Al2 As3 Ga1 (No. 119), +2% strain applied along the [001] axis | r2SCAN | volume: 23.0 Å3/atom
As1 Sc1 Sr1 (No. 129) | MACE-MPA-0 (machine-learned potential) | volume: 29.5 Å3/atom
Al1 Ga2 In1 P3 Sb1 (No. 6) | GFN1-xTB (tight binding) | volume: 23.8 Å3/atom
Ge1 N4 Sn1 Zn2 (No. 82) | LDA | volume: 11.9 Å3/atom
H1 Rh1 S2 (No. 31) | r2SCAN+D3(BJ) | volume: 15.6 Å3/atom
EuSb2O4I (P4/mmm) | r2SCAN | volume: 18.0 Å3/atom
Ge1 Hf4 Si3 (No. 6) | r2SCAN | volume: 17.2 Å3/atom
Ba3 Fe2 S6 (No. 139) | PBEsol (remark: not the ground state) | volume: 23.8 Å3/atom
B3 W2 (No. 44) | AM05 | volume: 9.6 Å3/atom
N1 O1 Sb1 (No. 9), under biaxial strain of +1% in the (001) plane | PET-OMat-S (machine-learned potential) | volume: 21.1 Å3/atom
tetragonal BaTiO3 (P4mm) | AM05 | volume: 12.9 Å3/atom [experiment: volume = 12.85 Å³/atom (diffraction)]
MgHgZn2Te4 (P3m1) | AM05 | volume: 31.2 Å3/atom
arsenic trifluoride (AsF3) (No. 63) | PET-OMat-S+D3(BJ) (machine-learned potential) | volume: 14.4 Å3/atom
Pd5 Ta1 (No. 10) | PET-MAD-S 1.6 (machine-learned potential) | volume: 15.3 Å3/atom
Cd2 S4 Si1 (No. 121) | LDA | volume: 23.0 Å3/atom
C4 Mo1 Si1 V2 (No. 156) | SCAN+rVV10 | volume: 11.4 Å3/atom
Cd1 Hg1 Se2 (No. 160) | HISS | volume: 28.6 Å3/atom
Al1 Ba1 Ga1 Pd1 (No. 160) | r2SCAN | volume: 25.4 Å3/atom
As1 Ba1 Fe2 P1 (No. 107), -1.5% strain applied along the [100] axis | MS-PBEl | volume: 18.5 Å3/atom
Cu2 La1 O4 Y1 (No. 164) | HSE06 | volume: 16.7 Å3/atom
H3SBr (R3m), -3% uniaxial strain along [1-100] | optB88-vdW | volume: 15.4 Å3/atom
Fe1 Ir3 (No. 123), under biaxial strain of +2.25% in the (001) plane | BEEF-vdW | volume: 14.4 Å3/atom
silicon phosphide (SiP) (No. 166), at 4.5 GPa | optPBE-vdW | volume: 19.2 Å3/atom [experiment: SiP (Cmc21) at ambient pressure: volume = 20.64 Å³/atom (293 K, diffraction)]
In3PAs2 (Pmm2) | PBEsol | volume: 27.2 Å3/atom
Pt3 Si2 Sr1 (No. 191) | PBEsol | volume: 17.4 Å3/atom
Br1 Cs1 O4 (No. 141) | SG4 | volume: 21.1 Å3/atom [experiment: volume = 20.42 Å³/atom (diffraction)]
Mg1 O3 Zn2 (No. 164) | PBEsol | volume: 9.6 Å3/atom
Co1 Pt1 W1 (No. 44), +1% strain applied along the [010] axis | LDA | volume: 13.3 Å3/atom
Rb2KTcO4 (I-4), at 7.5 GPa | r2SCAN | volume: 17.0 Å3/atom
Cu1 Li1 Mg1 Sn1 (No. 216) | r2SCAN | volume: 16.5 Å3/atom
1T-hafnium disulfide | r2SCAN+D3(BJ) | volume: 22.4 Å3/atom
Ti4Mo (R-3m) | EAM (force field) | volume: 17.3 Å3/atom